{"formula": "ScAlN2", "sg": "P4/nmm", "case": "+0.8% biaxial strain in the (001) plane", "xc": "r²SCAN", "volume per atom [Å³/atom]": 10.1}
{"formula": "L21 HfNi₂Al", "xc": "r2SCAN+rVV10", "volume per atom [Å³/atom]": 13.6}
{"formula": "rock-salt CaTe", "sg": "Fm-3m", "case": "-2% biaxial strain in the (111) plane", "xc": "PBE+rVV10L", "volume per atom [Å³/atom]": 31.3, "expt.": "unstrained CaTe (Fm-3m): volume = 31.93 Å³/atom (diffraction)"}
{"formula": "cubic BAs", "case": "pressure: 16 GPa", "xc": "GFN1-xTB (tight binding)", "volume per atom [Å³/atom]": 12.0, "expt.": "BAs (F-43m) at ambient pressure: volume = 13.63 Å³/atom (diffraction)"}
{"formula": "CoAl₃", "sg": "P4/mmm, no. 123", "xc": "EAM (force field)", "volume per atom [Å³/atom]": 15.2}
{"formula": "wurtzite BeSe", "sg": "P6₃mc, no. 186", "xc": "r²SCAN", "volume per atom [Å³/atom]": 17.3}
{"formula": "CoAgAl₂", "sg": "Fm3̄m, no. 225", "xc": "GGA-PBEsol", "volume per atom [Å³/atom]": 13.5}
{"formula": "fcc Cu", "case": "pressure: 12 GPa", "xc": "GFN1-xTB (tight binding)", "volume per atom [Å³/atom]": 12.4, "expt.": "Cu (Fm-3m) at ambient pressure: volume = 11.58 Å³/atom (diffraction)"}
{"formula": "hexagonal close-packed La", "case": "pressure: 8 GPa", "xc": "GGA-PBE", "volume per atom [Å³/atom]": 29.7, "expt.": "La (Fm-3m) at ambient pressure: volume = 37.03 Å³/atom (diffraction)"}
{"formula": "MgZn₂S₃", "sg": "P3m1, no. 156", "xc": "LDA", "volume per atom [Å³/atom]": 19.6}
{"formula": "In2PAs", "sg": "P-4m2", "xc": "r2SCAN+rVV10", "volume per atom [Å³/atom]": 26.8}
{"formula": "WMoC", "sg": "P3m1, no. 156", "xc": "PET-OMat-S (machine-learned potential)", "volume per atom [Å³/atom]": 12.6}